When LaGe2 (P6/mmm) is calculated with DFT (LDA), the atomic volume is 22.9 A^3/atom. When CdZnO2 (R3m) is calculated with PET-OMat-S (machine-learned potential), the atomic volume is 14.6 A^3/atom. When Al2SrSi2 (P-3m1) (+2% [0001] uniaxial strain) is calculated with DFT-PBEsol, the atomic volume is 22.4 A^3/atom. We ran DFT-PBEsol on half-Heusler BiCuMg ((110) biaxial strain, ε = +1.5%) and found that its atomic volume is 21.6 A^3/atom. When SrGe2Si2 (P-3m1) is calculated with rSCAN, the atomic volume is 23.0 A^3/atom. When AgCo2Li3O6 (C2/m) is calculated with DFT-PBEsol, the atomic volume is 9.2 A^3/atom. When β-InSe is calculated with PBE+D3, the atomic volume is 29.8 A^3/atom. When Al4PN3 (P-43m) is calculated with MACE-MPA-0 (machine-learned potential), the atomic volume is 12.6 A^3/atom. When LaCsCl4 (R-3m) (under 1.5 GPa) is calculated with rSCAN, the atomic volume is 31.9 A^3/atom. We ran DFT-PBEsol on Sn2Pb6Se3Te5 (Amm2) ((001) biaxial strain, ε = -0.5%) and found that its atomic volume is 30.7 A^3/atom. When H2NbBiO6 (R-3) is calculated with MACE-MPA-0 (machine-learned potential), the atomic volume is 10.1 A^3/atom. We ran MACE-MPA-0 (machine-learned potential) on AuLi2KO2 (I4mm) and found that its atomic volume is 14.8 A^3/atom. When InB5N6 (P-6m2) is calculated with r2SCAN+D3(BJ), the atomic volume is 11.2 A^3/atom. We ran AM05 on MoTiCN (P3m1) (-0.5% [1-100] uniaxial strain) and found that its atomic volume is 10.0 A^3/atom. When YCl3 (P63/m) (at 2 GPa) is calculated with DFT-PBEsol, the atomic volume is 22.0 A^3/atom. Measurements on YCl3 (C2/m) at ambient pressure find a volume of 31.05 Å³/atom (diffraction). When L10 NiFe (P4/mmm) (-3% biaxial strain in the (001) plane) is calculated with EAM (force field), the atomic volume is 10.1 A^3/atom. As measured, unstrained NiFe (P4/mmm) has a volume of 11.49 Å³/atom (diffraction).